Computed values

HfNbTi2Si4 (Pmmm) was studied in SCAN, where its DOS near E_F (about ±0.2 eV) equals 0.497 states/eV per atom.

Within HSE06@PBE, WSSe (Cm) (+1.5% uniaxial strain parallel to [010]) is found to have a calculated lowest direct bandgap of 1.940 eV. Measurements on WSSe (alloy, P63/mmc) find an optical gap of 1.77 eV (1 layer, micro-photoluminescence peak).

chalcopyrite BeSiN2 (I-42d) (+1.6% uniaxial strain along [001], other dimensions held) was studied in DFT-PBE, where its hole effective mass (harmonic mean over directions) equals 0.849 m_0.

GeSi15 (P3m1) (shear strain of +2.4% between the [0001] and [11-20] directions) was studied in DFT-PBEsol (remark: doubtful: the gap is so narrow that the bands may be inverted), where its effective mass of electrons equals 0.28 m_0.

Within SevenNet-0 (machine-learned potential), PbCdSe2 (R-3m) (biaxially strained by +3% in the (0001) plane, cell otherwise fixed) is found to have a strain energy of 16.08 meV atom⁻¹ and an average in-plane stress (tensile positive) of 2.995 GPa.

Within DFT-PBE, CsBiF6 (R-3) ((0001) plane strained biaxially by +0.5%) is found to have a static ε_r of 6.0.

Cs2O (R-3m) ((0001) plane strained biaxially by -1%) was studied in PET-OMat-S (machine-learned potential), where its strain energy equals 0.587 meV atom⁻¹ and its average in-plane stress (tensile positive) equals -0.237 GPa.

Cr4Cu3O8 (P-1) was studied in PBE+U, where its net magnetization equals 0.35 μB per atom.

Within SevenNet-l3i5 (machine-learned potential), a nanosheet of MoS2 (uniaxial strain ε_yy = +1.6%, y in-plane and ⊥ shortest lattice vector) (remark: without LO-TO splitting) is found to have an ω_max(Γ) of 465 cm^-1.

Within DFT-PBEsol, InGaNSb (R3m) is found to have an a of 3.871 Å, a c lattice constant of 19.72 Å, a density ρ of 6.233 g/cm3, a mean nearest-neighbour distance of 2.181 Å, a minimum distance from N to its nearest neighbors of 1.932 Å and a longest N–X distance (X = first-shell neighbor) of 1.932 Å.

Within DFT-PBEsol, beta-HfMo2O8 (C2/c) (biaxially strained by +2% in the (001) plane, cell otherwise fixed) is found to have a strain energy of 7.249 meV atom⁻¹ and an average in-plane stress (tensile positive) of 4.816 GPa.

Within DFT-PBE, W2GeSi3 (Amm2) (+2% uniaxial strain along [100]) is found to have an a of 4.699 Å, a lattice parameter b of 4.602 Å, a c lattice constant of 7.945 Å, a density ρ of 10.14 g/cm3, a mean nearest-neighbour distance of 2.621 Å and a minimum distance from W to its nearest neighbors of 2.624 Å.

Within rev-vdW-DF2, 2H-WSe2 (P6_3/mmc) is found to have a lowest zone-centre optic mode frequency (negative when imaginary) of 22.32 cm^-1.

Within DFT-PBEsol, HfNbTi2O8 (Cmm2) (+2% uniaxial strain parallel to [100]) is found to have a calculated band-gap energy of 0.00 eV.

InAlPSb (Pmm2) ((001) plane strained biaxially by -2%) was studied in DFT-PBE (remark: without LO-TO splitting), where its ω_max(Γ) equals 367 cm^-1.

Within DFT-PBEsol, purple plague (AuAl2) (Fm-3m) (on the lattice of AuGa2) is found to have a DOS near E_F (about ±0.2 eV) of 0.310 states/eV per atom, a mean Fermi velocity ⟨v_F⟩ of 10.94 10⁵ m/s, a G_H of 39.49 GPa, an aggregate Young's modulus Y (VRH) of 103.7 GPa, an elastic stiffness coefficient c11 of 129.2 GPa and an elastic stiffness coefficient c12 of 73.95 GPa.

HfZrN2 (P-6m2) (+1% uniaxial strain parallel to [1-100]) was studied in AM05 (remark: doubtful), where its mean Fermi velocity ⟨v_F⟩ equals 4.642 10⁵ m/s.

Within PBE0, TiHfO4 (Cmmm) is found to have a calculated lowest direct bandgap of 4.539 eV.

Within DFT-r2SCAN, TiTa4Ru5 (P4/mmm) is found to have a volume per atom of 15.5 Å3/atom.

PdNiSi2 (P4mm) was studied in PET-MAD-S 1.6 (machine-learned potential), where its lowest zone-centre optic mode frequency (negative when imaginary) equals 138.4 cm^-1.

ScFePd (Imma) was studied in SCAN, where its net magnetization equals 0.83 μB per atom.

Within DFT-PBE, ZrNiSi2 (Pmn21) (+1.6% biaxial strain in the (001) plane) is found to have an a of 3.939 Å, a lattice parameter b of 5.807 Å, a c lattice constant of 5.163 Å, a density ρ of 5.795 g/cm3, a mean nearest-neighbour distance of 2.487 Å and a minimum distance from Si to its nearest neighbors of 2.401 Å.

Within DFT-PBEsol, WTiO4 (Cmmm) ((010) plane strained biaxially by +3%) is found to have a volume per atom of 11.3 Å3/atom.

Within DFT-PBE, Hg2SSe (Cm) is found to have an enthalpy of formation of -0.40 eV/atom.